First-principles data

hexagonal ZnW$_{6}$SiSe$_{6}$ (No. 174), +1.5% uniaxial strain along [0001]; PET-MAD-S 1.6 (machine-learned potential); mean atomic volume: 19.2 Å^3/atom
HfW2NbC4 (Pmm2); PBEsol; mean atomic volume: 11.1 Å^3/atom
monoclinic ordered Sb$_{2}$Se$_{1.5}$Te$_{1.5}$ (No. 12); rev-vdW-DF2; mean atomic volume: 29.9 Å^3/atom
tetragonal ordered Hf$_{0.5}$Ti$_{0.5}$N (No. 123); PBEsol; mean atomic volume: 10.4 Å^3/atom
ideal beta-cristobalite GeO2 (Fd-3m), +1% biaxial strain in the (110) plane; rigid-ion Morse (force field); mean atomic volume: 21.0 Å^3/atom; vs lab value: unstrained GeO2 (P42/mnm): volume 9.23 Å³/atom (diffraction)
monoclinic ZrCu (No. 8); PBEsol; mean atomic volume: 16.9 Å^3/atom
orthorhombic selenium (No. 26), at 4.5 GPa; PET-OMAD-S (machine-learned potential) (remark: doubtful); mean atomic volume: 20.5 Å^3/atom; vs lab value: Se (P21/c) at ambient pressure: volume 29.81 Å³/atom (299 K, diffraction)
cubic TiSnPb$_{2}$O$_{6}$ (No. 225); PBE+U; mean atomic volume: 13.4 Å^3/atom
orthorhombic Sn$_{3}$HfO$_{8}$ (No. 47); PET-OMAD-S+D3(BJ) (machine-learned potential); mean atomic volume: 10.7 Å^3/atom
monoclinic Zn$_{2}$Si$_{2}$Se$_{3}$Te$_{3}$ (No. 8); PBE+D3(BJ); mean atomic volume: 25.3 Å^3/atom
lithium niobate-type FeTiO$_{3}$; PBE (remark: not the ground state); mean atomic volume: 10.5 Å^3/atom; vs lab value: FeTiO3 (R-3): volume 10.53 Å³/atom (diffraction)
BaSrTi2O6 (P4/mmm), -1% biaxial strain in the (110) plane; PBE; mean atomic volume: 12.5 Å^3/atom
defect chalcopyrite mercury thiogallate; r²SCAN; mean atomic volume: 22.9 Å^3/atom; vs lab value: volume 22.21 Å³/atom (diffraction)
tetragonal tantalum dioxyfluoride (No. 123), -0.75% uniaxial strain along [110]; PBEsol; mean atomic volume: 15.1 Å^3/atom
Pt3Hg (Pm-3m); PBEsol; mean atomic volume: 16.1 Å^3/atom
tetragonal barium titanium oxide (No. 87), -1% biaxial strain in the (001) plane; PBE; mean atomic volume: 15.5 Å^3/atom; vs lab value: unstrained BaTiO3 (R3m): volume 12.85 Å³/atom (diffraction)
t-tellurium, +1.6% biaxial strain in the (0001) plane; PET-MAD-S 1.6+D3(BJ) (machine-learned potential); mean atomic volume: 35.5 Å^3/atom; vs lab value: unstrained Te (P3121): volume 33.94 Å³/atom (diffraction)
tetragonal ordered Rb$_{0.5}$Na$_{0.5}$H (No. 123); PBE; mean atomic volume: 21.8 Å^3/atom
AlCr$_{2}$B$_{2}$ MAB phase; SevenNet-l3i5 (machine-learned potential); mean atomic volume: 9.5 Å^3/atom
Zr3Nb2C5 (I4/mmm), at 10 GPa; PBE; mean atomic volume: 11.8 Å^3/atom
hexagonal copper(II) oxide (No. 194), at 0.5 GPa; LDA (remark: doubtful: it relaxed to a cell whose proportions differ from the given one's by over 8%); mean atomic volume: 11.1 Å^3/atom; vs lab value: CuO (C2/c) at ambient pressure: volume 10.13 Å³/atom (diffraction)
orthorhombic ordered In$_{0.4}$Ga$_{0.6}$Sb (No. 44); PET-MAD-S 1.6 (machine-learned potential); mean atomic volume: 31.3 Å^3/atom
rock-salt SnTe (Fm-3m), +0.8% uniaxial strain along [110]; PET-MAD-S 1.6 (machine-learned potential); mean atomic volume: 32.7 Å^3/atom; vs lab value: unstrained SnTe (Fm-3m): volume 31.11 Å³/atom (diffraction)
rock-salt chromium mononitride (No. 225); CHGNet 0.3.0 (machine-learned potential) (remark: not the ground state); mean atomic volume: 9.0 Å^3/atom; vs lab value: volume 8.92 Å³/atom (diffraction)